First-principles data

Within DFT-PBEsol, Pd9Si2 in Pnma is found to have a cell volume per atom of 14.2 Å3/atom.
Pr5Pb2Bi2 in Cmce was studied in DFT-r2SCAN, where its cell volume per atom equals 33.5 Å3/atom.
Within r2SCANh, Al5Sb3Te3 in Pmm2 is found to have a cell volume per atom of 30.9 Å3/atom.
MgCu8 in I4/mmm was studied in DFT-r2SCAN, where its cell volume per atom equals 12.1 Å3/atom.
SrGaP in Cmcm was studied in DFT-HSE06, where its cell volume per atom equals 24.7 Å3/atom.
Within r2SCAN+rVV10, Pd7WSe16 in R-3 is found to have a cell volume per atom of 19.7 Å3/atom.
lithium metaantimonate in R-3 was studied in DFT-r2SCAN, where its cell volume per atom equals 11.3 Å3/atom. Experimentally, LiSbO3 (Pnna) has a volume of 10.78 Å³/atom (diffraction).
LiCaSb in F-43m was studied in DFT-r2SCAN, where its cell volume per atom equals 24.8 Å3/atom.
Within DFT-r2SCAN, Sr2Au3Si in Pmm2 is found to have a cell volume per atom of 24.8 Å3/atom.
Within DFT-r2SCAN, Y2Ni4Ga3 in Cmce is found to have a cell volume per atom of 15.4 Å3/atom.
Within DFT-r2SCAN, magnesium orthotellurate in R3 is found to have a cell volume per atom of 10.6 Å3/atom.
Within DFT-r2SCAN, LaPd2Ge in Pnma is found to have a cell volume per atom of 19.9 Å3/atom.